Q: What does r²SCAN give for monoclinic SnMoTe4 [No. 10]?
A: The lattice parameter along the a axis is 6.413 Å, the cell length b is 3.747 Å, the c-axis lattice parameter is 7.513 Å, the crystal density is 6.686 g cm⁻³, the mean nearest-neighbour (NN) spacing is 2.769 Å and the β (conventional cell) is 94.11 °.

Task: estimate the SevenNet-l3i5 (machine-learned potential) result for tetragonal YNbO4 [No. 115].
Answer: formation energy from the elements -2.85 eV per atom

Task: estimate the GGA-PBE result for orthorhombic Y2NiB10 [No. 55].
Answer: volume 9.8 Å³ per atom

As measured, unstrained Mo0.5W0.5S2 (alloy, 2H, P63/mmc) has a smallest direct gap of 1.94 eV (80 K, reflectance spectroscopy).
Q: What does r²SCAN give for hexagonal WMoS4 [No. 187] (+2% uniaxial strain along [11-20])?
A: The calculated smallest direct gap is 1.613 eV.

Q: What does PET-OMat-S (machine-learned potential) give for Ta4VN5 [P-6m2]?
A: The Voigt–Reuss–Hill shear modulus is 212.1 GPa, the Hill Young's modulus E_H is 524.4 GPa, the c11 is 625.0 GPa, the c12 is 178.2 GPa, the c13 is 157.0 GPa and the c33 is 754.7 GPa.

Task: estimate the GGA-PBE result for trigonal Zn6S3SeTe2 [No. 156] (+0.8% biaxial strain in the (0001) plane).
Answer: effective mass of electrons 0.14 m0

Task: estimate the GGA-PBE result for rhombohedral HfSiC2 [No. 160] (at 9 GPa).
Answer: calculated band gap 1.22 eV

Task: estimate the PBE+D3 result for monoclinic GeSi3C6 [No. 8].
Answer: calculated band gap 0.00 eV

Task: estimate the GLLB-SC result for monoclinic NaLi3C2O6 [No. 12] (remark: doubtful).
Answer: reciprocal of the direction-averaged inverse hole effective mass 3.820 m0

Task: estimate the GGA-PBE result for hexagonal HfZrN2 [No. 187] (+3.6% uniaxial strain along [0001], other dimensions held).
Answer: mean nearest-neighbour (NN) spacing 2.307 Å, shortest N–X distance (X in the first shell) 2.298 Å and distance from nitrogen to the furthest atom in its first coordination sphere 2.332 Å

Q: What does HSE give for tetragonal CdFe2O4 [No. 141] (+2% biaxial strain in the (001) plane)?
A: The net magnetic moment μ is 0.00 μB/atom.

Measurements on MgSnN2 (alloy, Fm-3m) find a band gap of 2.3 eV.
Q: What does HSEsol give for MgSnN2 [R3m]?
A: The calculated band gap is 0.64 eV.

Task: estimate the PET-OMat-S (machine-learned potential) result for trigonal LaAl2N3 [No. 164].
Answer: volume 11.4 Å³ per atom

Task: estimate the GGA-PBEsol result for RbLuF4 [R-3m].
Answer: static relative permittivity 9.2

Q: What does PET-MAD-S 1.6 (machine-learned potential) give for HgSiN2 [R-3m] (at 2.5 GPa)?
A: The volume is 10.5 Å³ per atom.

Task: estimate the PET-OMAD-S (machine-learned potential) result for rhombohedral Mg4SnSeTe4 [No. 160].
Answer: Voigt–Reuss–Hill shear modulus 31.30 GPa, Hill Young's modulus E_H 77.68 GPa, c11 90.43 GPa, c12 29.13 GPa, c13 31.72 GPa and c33 83.98 GPa

Task: estimate the GGA-PBE result for LiMnS2 [R-3m] (-0.75% biaxial strain in the (10-10) plane) (remark: not the ground state).
Answer: net magnetic moment μ 1.00 μB/atom

Task: estimate the PET-MAD-S 1.6 (machine-learned potential) result for monoclinic TaNbAs2O10 [No. 6].
Answer: lowest optical phonon frequency at Γ (imaginary shown as negative) -146.6 cm⁻¹

Task: estimate the RPBE result for antiperovskite MgCNi3.
Answer: density of states within about 0.2 eV of the Fermi energy 0.895 states/eV per atom

Experimentally, Pb (Fm-3m) at ambient pressure has a band gap of 0 eV (a metal, no gap).
Q: What does WC give for Pb [Fm-3m] (at 3 GPa)?
A: The calculated band gap is 0.00 eV.

Task: estimate the GGA-PBE result for cubic Cs2NaMnF6 [No. 225].
Answer: calculated band gap 0.00 eV

Q: What does RPBE give for TaN [P63/mmc]?
A: The density of states within about 0.2 eV of the Fermi energy is 0.270 states/eV per atom.

Q: What does PBE+D3(BJ) give for trigonal Mo2Se3Te [No. 156] (P3m1 order with 15% unlike pairs)?
A: The volume is 20.8 Å³ per atom.

In the lab, Ni (Fm-3m) shows a bulk modulus of 186 GPa (fcc).
Task: estimate the PET-OMat-S (machine-learned potential) result for Ni.
Answer: bulk elastic modulus 207 GPa